Computed values

Crystal  Space group  Case  Method  Remark  Result  lab value
hexagonal Mg₃RuPd₂Si₃  P-62m, no. 189  -  PET-OMAD-S (machine-learned potential)  -  C44 71.54 GPa; Poisson's ratio (Voigt–Reuss–Hill average) 0.310; longitudinal wave velocity of the polycrystalline aggregate 5.873 km s⁻¹; aggregate shear-wave velocity VS 3.079 km s⁻¹; θD from the mean sound velocity 416.7 K  -
tetragonal USbAs  P4/nmm, no. 129  -  PBEsol  -  V/N 23.1 A^3/atom  volume 24.32 Å³/atom (diffraction)
Na3LiSe4  Amm2  -  HSE12s  -  calculated band-gap energy 2.33 eV  -
HfPtS2Se2  Cm  -  rVV10  -  GH 13.64 GPa; VRH-averaged elastic modulus E 36.31 GPa; Poisson's ratio (Voigt–Reuss–Hill average) 0.332  -
rhombohedral RuRh₂CoAl₄  R-3m, no. 166  -  GAM  -  DOS within ~0.2 eV of EF 0.214 states/eV per atom  -
orthorhombic HfMoSi  Pnma, no. 62  -  PET-OMat-S (machine-learned potential)  -  E_f -0.70 eV/atom  -
orthorhombic ordered Cs₀.₂₅Rb₀.₂₅Li₀.₅Br  Imm2, no. 44  +3.6% shear strain between [100] and [010]  PBEsol  doubtful  directionally averaged hole effective mass (harmonic mean) 1.130 m_e  -
rhombohedral Mg₂ZrPbO₆  R3, no. 146  +3% biaxial strain in the (0001) plane, other dimensions held  SCAN  -  strain-induced change in total energy 23.73 meV atom⁻¹; average in-plane normal stress (+ tensile, − compressive) 10.52 GPa  -
HfZrMo4O16  C2  at 10 GPa  GLLB-SC  -  calculated band-gap energy 4.83 eV  -
trigonal TlPtBiO₆  P312, no. 149  -  SOGGA  -  DOS within ~0.2 eV of EF 0.182 states/eV per atom  -
monoclinic AgCdGaTe₃  Cc, no. 9  -  PET-OMAD-S+D3(BJ) (machine-learned potential)  -  aggregate shear-wave velocity VS 1.594 km s⁻¹; θD from the mean sound velocity 171.4 K  -
Cu2Co7Ni  P3m1  at 20 GPa  EV93  -  DOS within ~0.2 eV of EF 0.717 states/eV per atom; spin polarization near the Fermi level -59.87 %; largest on-site spin moment 1.619 μ_B  -
PbZn4S3Se2  Imm2  -  HSE06  -  calculated band-gap energy 1.82 eV  -
tetragonal Cu₂SnAs₂  I-42d, no. 122  -  PBEsol+D3  -  calculated band-gap energy 0.00 eV  -
Cd6InSb  I4/mmm  -  PBEsol  doubtful  DOS within ~0.2 eV of EF 0.483 states/eV per atom  -
trigonal SnPb₅Se₅Te  P3m1, no. 156  -  PET-MAD-S 1.6 (machine-learned potential)  -  C44 36.11 GPa; Poisson's ratio (Voigt–Reuss–Hill average) 0.292; longitudinal wave velocity of the polycrystalline aggregate 3.127 km s⁻¹; aggregate shear-wave velocity VS 1.696 km s⁻¹; θD from the mean sound velocity 181.0 K  -
rhombohedral NaScS₂  R-3m, no. 166  +3% uniaxial strain along [11-20], other dimensions held  PBEsol  -  strain-induced change in total energy 5.959 meV atom⁻¹; tension-positive uniaxial stress 3.365 GPa  -
tetragonal Ba₅Sn  P4/mmm, no. 123  on the lattice of Ba5Ga  PET-OMat-S (machine-learned potential)  -  bulk modulus K 12 GPa  -
trigonal Ca₃ZrTi₂O₉  P-3m1, no. 164  -  HSE06  -  calculated minimum vertical band gap 4.034 eV; directionally averaged hole effective mass (harmonic mean) 1.259 m_e  -
orthorhombic Pd₃Ni₄  Imm2, no. 44  spins ferromagnetic  HSE06  doubtful: it includes the strain energy of another functional's geometry  E_f -0.16 eV/atom  -
Li2Ta2SeTe3  P3m1  at 4 GPa  MGGAC  -  calculated minimum vertical band gap 1.136 eV  -
orthorhombic ordered Hf₀.₅Zr₀.₅Cr₃N₄  Fmmm, no. 69  -  SevenNet-0 (machine-learned potential)  not the ground state  V/N 9.5 A^3/atom  -
rhombohedral Sc₃In₃SnSe₈  R-3m, no. 166  at 1 GPa  PBEsol  -  DOS within ~0.4 eV of EF 0.231 states/eV per atom  -
tetragonal CsNaOsO₄  I-4, no. 82  -1% uniaxial strain along [001]  HSE06  -  V/N 24.0 A^3/atom  -